Calculated properties

PdZnC4N4 [P42/mcm], at 3 GPa by MS2 → hole mass (harmonic mean over directions) 6.106 m_e
NbP6O12 [R-3], +2.4% biaxial strain in the (0001) plane by r2SCAN+D3(BJ) → density of states within about 0.4 eV of the Fermi level 0.289 states/eV per atom, energy relative to the unstrained cell 0.960 meV/atom, mean in-plane stress, positive in tension 0.774 GPa
KScTe2 [P6_3/mmc] by GGA-PBEsol → energy of formation -1.24 eV/atom
ordered Cd0.5Zn0.5Te0.25S0.75 [Cm] by rMS-RPBEl → mean electron mass 0.14 m_e
ScNbMnFe [P4_2/mmc] by TM → density of states within about 0.4 eV of the Fermi level 1.006 states/eV per atom, spin polarisation near the Fermi level -21.42 %, largest spin moment on one atom 0.254 μB
Rb4CuAu3O8 [Cm], at 1.5 GPa by HSE06 (remark: doubtful: two programs disagree under PBEsol) → theoretical band gap 2.46 eV
RuCu3Al3 [R3m] by GGA-PBEsol → density of states within about 0.2 eV of the Fermi level 0.506 states/eV per atom
C4H7N3S2 [P2_1/c] by HSE06+D3 (remark: doubtful: the cells may differ in a second way, such as a distortion that only some of them made, so their differences needn't come from the stated change) → volume 10.8 Å³/atom
D019 WCo3 [P6_3/mmc], spins alternating (0001) planes by r²SCAN (remark: doubtful: it includes the strain energy of another functional's geometry) → energy relative to the ferromagnetic start 29.86 meV per Co atom
HfAuAg [I4mm] by GGA-PBEsol → density of states within about 0.2 eV of the Fermi level 0.509 states/eV per atom, mean Fermi velocity 2.454 10⁵ m/s, elastic constant C11 165.2 GPa, elastic constant C12 172.4 GPa, elastic constant C13 119.0 GPa, elastic constant C33 264.9 GPa
Ge7Se6Te [C2/m] by r²SCAN → volume 22.8 Å³/atom
B2 cadmium monoxide, at 6 GPa by HSE06 → theoretical band gap 0.00 eV; vs experimental value: CdO (Fm-3m) at ambient pressure: optical gap = 2.5 eV
CdAg3 [P63/mmc] by SevenNet-l3i5 (machine-learned potential) → energy of formation -0.05 eV/atom
Ta5Mn [Cmmm], -4.5% biaxial strain in the (001) plane by r²SCAN → longest distance from Ta to its first shell of neighbours 3.379 Å, strain normal to the (001) plane 5.175 %
BaAuSn3 [I4mm] by GGA-PBEsol → volume 27.7 Å³/atom; vs experimental value: volume = 27.75 Å³/atom (293 K, diffraction)
NiCo2Cu2Al [Imm2], on the lattice of IrCo2Cu2Al by r²SCAN (remark: doubtful: the average over energy may be far from the value at the Fermi level itself, and can even change the other way) → density of states within about 0.2 eV of the Fermi level 0.658 states/eV per atom